DFT results

TaHfSi (space group P3212) by PET-OMat-S (machine-learned potential) -> C44 64.39 GPa, polycrystalline Poisson's ratio ν (Hill average) 0.295, polycrystalline P-wave velocity 4.565 km/s, v_t (polycrystal) 2.462 km/s, Debye temperature from elastic constants 313.5 K
Hf2AlN3 (space group Immm), at 12 GPa by revTPSS -> DOS within ~0.2 eV of E_F 0.213 states/eV per atom
Cs4TiGeCl12 (space group R-3m), at 4 GPa by SevenNet-0 (machine-learned potential) -> atomic volume 26 Å3/atom
Cd4TeSSe2 (space group P3m1, no. 156), biaxially strained by +3% in the (0001) plane, cell otherwise fixed by Stillinger-Weber (force field) -> ΔE vs. the undeformed cell 18.56 meV/atom, average in-plane stress (tensile positive) 3.345 GPa
ScInO3 (space group R-3c, no. 167) by PBEsol -> lowest Γ-point phonon frequency excluding acoustic modes (imaginary reported as negative) -157.2 cm^-1
cooperite (PtS) by GFN1-xTB (tight binding) (remark: doubtful: it relaxed to a cell whose proportions differ from the given one's by over 8%) -> atomic volume 19 Å3/atom; vs experimental value: volume 18.36 Å³/atom (diffraction)
AlGa2In3N6 (space group P3m1, no. 156), +1.5% axial strain in the [11-20] direction by PET-OMat-S (machine-learned potential) -> atomic volume 14 Å3/atom
cubic TiBaO3 (space group Pm-3m, no. 221) by PET-OMat-S+D3(BJ) (machine-learned potential) -> lowest Γ-point phonon frequency excluding acoustic modes (imaginary reported as negative) -218.9 cm^-1
L12 Ir3Zr (space group Pm-3m, no. 221) by PBE -> DOS within ~0.2 eV of E_F 0.713 states/eV per atom, average Fermi velocity 4.996 10⁵ m/s, direction-averaged Drude plasma frequency 6.062 eV, bulk resistivity × MFP, directional mean 8.150 10⁻¹⁶ Ω m²
TiNbCo6 (space group P-6m2) by MACE-MPA-0 (machine-learned potential) (remark: without LO-TO splitting) -> top zone-centre optical mode 248 cm^-1
WTa6Ge7 (space group C2/m, no. 12) by LDA -> E_f 0.0 eV atom⁻¹
Ni2CoMg6 (space group P2, no. 3) by PBE -> DOS within ~0.4 eV of E_F 0.638 states/eV per atom, spin polarisation near the Fermi level -27.06 %, maximum site-projected spin moment 0.988 μ_B
MoWS4 (space group Pmma, no. 51), under 1 GPa by GFN1-xTB (tight binding) (remark: doubtful) -> effective mass of electrons 1.26 m_0
Sn3CaSe2S2 (space group P4/mmm, no. 123), ε_biax = -1% in the (001) plane by PBEsol -> ΔE vs. the undeformed cell 2.466 meV/atom, average in-plane stress (tensile positive) -1.635 GPa
Al3GaN4 (space group P3m1, no. 156) by LDA -> atomic volume 10 Å3/atom
Mg2GeSiN4 (space group Pc, no. 7) by PBEsol -> bulk modulus 166 GPa